Computed values

lanthanum nickel tin oxide La2NiSnO6 [#14] / r2SCAN meta-GGA / cell volume per atom: 13 A^3/atom
EuCoGe3 [I4mm] / r2SCAN meta-GGA / formation energy: -0.4 eV atom⁻¹
Cu3VSe2S2 [Cmm2] / r2SCAN meta-GGA / ΔE for loss of solid elemental Se: 0.74 eV per Se atom / first-stage gravimetric selenium release capacity: 27.3 %
zinc blende ZnS [#216] / HSEsol / cell volume per atom: 19 A^3/atom [measured: volume = 19.84 Å³/atom (diffraction)]
intermetallic CoSn8 [#189] / r2SCAN meta-GGA / shear modulus: 11 GPa / Young's modulus (Y): 30 GPa
Sc2V2C3 [C2/m] / r2SCAN meta-GGA / formation energy: -0.7 eV atom⁻¹
praseodymium nickel silicide Pr3NiSi3 [#44] / r2SCAN meta-GGA (remark: 4f moments left out; the magnetic order is undecided) / net spin moment: 0.1 Bohr magnetons per atom
Be4SbO7 [#216] / r2SCAN meta-GGA / theoretical density: 4.00 g/cm³ / decomposition energy (negative if stable): 51 meV per atom / cohesive energy Ec: 5.48 eV atom⁻¹ / D(EF): 0.30 per eV per atom
tantalum silicide Ta6Si5 [#72] / the RPA on formation and cohesion (on r²SCAN's orbitals) / cohesive energy in the random-phase approximation: 6.90 eV atom⁻¹ / ACFDT-RPA formation energy: -0.47 eV atom⁻¹
antifluorite dimagnesium silicide / HSE06 hybrid DFT / theoretical direct band gap: 2.57 eV [measured: smallest direct gap = 2.1 eV (fluorite, Γ15 to Γ1 transition, from optical spectra)]
niobium monoboride (NbB) [#69], spin polarisation off / r2SCAN meta-GGA / theoretical band gap: 0.0 eV [measured: NbB (B_f, Cmcm): band gap = 0 eV (a metal, no gap)]
ordered Ga0.25Al0.75As [#215] / the RPA on formation and cohesion (on r²SCAN's orbitals) (remark: from grey As) / ACFDT-RPA formation energy: -0.60 eV atom⁻¹
Y2RuGe2 [C2/m] / r2SCAN meta-GGA (remark: the magnetic order is undecided) / net spin moment: 0.0 Bohr magnetons per atom
Sb3AsTe3 [#160] / r2SCAN meta-GGA / shear modulus: 19.2 GPa / Young's modulus (Y): 47 GPa
nickel rhodium arsenide NiRhAs [#129] / r2SCAN meta-GGA / formation energy: -0.4 eV atom⁻¹
β-NiMn / r²SCAN+DMFT at 600 K with a fixed double counting, paramagnetic / paramagnetic DMFT band gap: 0.0 eV / largest unscreened (instantaneous) local moment along one axis within DMFT: 3.71 μB / maximum persistent local magnetic moment along one axis in the paramagnetic state (DMFT): 3.56 μB [measured: NiMn (L1_0, P4/mmm): band gap = 0 eV (a metal, no gap)]
scheelite-type potassium tetraoxotechnetate(VII) / HSE06 hybrid DFT / theoretical direct band gap: 4.77 eV
iron aluminum titanium oxide FeAlTiO5 [#36] / r²SCAN+U / shear modulus: 87 GPa / Young's modulus (Y): 229 GPa
Ca4NH5 [#164] / r²SCAN+rVV10 / bulk modulus B: 46 GPa
GeSb4Se4 [P-3m1] / r²SCAN+rVV10 / formation energy: -0.2 eV atom⁻¹
barium copper oxide Ba10Cu5O17 [#2] / r2SCAN meta-GGA / theoretical density: 6.24 g/cm³ / decomposition energy (negative if stable): 40 meV per atom / cohesive energy Ec: 4.84 eV atom⁻¹ / D(EF): 0.26 per eV per atom
half-Heusler CuMgSb, (100) face / r2SCAN meta-GGA / surface energy per unit area: 0.9 J m-2
intermetallic NbAg2 [#191] / r2SCAN meta-GGA / formation energy: 0.3 eV atom⁻¹
C3A (Ca3Al2O6) [#139] / r2SCAN meta-GGA / formation energy: -3.2 eV atom⁻¹ [measured: Ca3Al2O6 (Pa-3): formation enthalpy = -3561 kJ/mol (298 K)]
Hf3ZnO [Cmcm], (150) surface / r2SCAN meta-GGA / surface energy per unit area: 1.8 J m-2
manganese rhodium arsenide MnRhAs [#189] / r2SCAN meta-GGA / bulk modulus B: 147 GPa [measured: bulk modulus = 117.2 GPa (high-pressure X-ray diffraction)]
technetium phosphide Tc3P [#121] / r2SCAN meta-GGA / shear modulus: 99 GPa / Young's modulus (Y): 265 GPa
LuFe4Al8 [I4/mmm] / r2SCAN meta-GGA / shear modulus: 91 GPa / Young's modulus (Y): 218 GPa
diiron silicide (Fe2Si) [#164] / PBEsol+DMFT at 600 K with a fixed double counting, paramagnetic / paramagnetic DMFT band gap: 0.0 eV / largest unscreened (instantaneous) local moment along one axis within DMFT: 2.58 μB / maximum persistent local magnetic moment along one axis in the paramagnetic state (DMFT): 2.31 μB
ThCr2Si2-type Co2ScSi2 / r2SCAN meta-GGA / formation energy: -0.7 eV atom⁻¹
La4Mo2O11 [P42/n] / r2SCAN meta-GGA / shear modulus: 59 GPa / Young's modulus (Y): 154 GPa
nickel hafnium antimonide Ni2HfSb [#194] / HSE06 hybrid DFT / B (HSE06): 165.4 GPa / HSE06 shear modulus G: 73 GPa / modulus of elasticity (HSE06): 190 GPa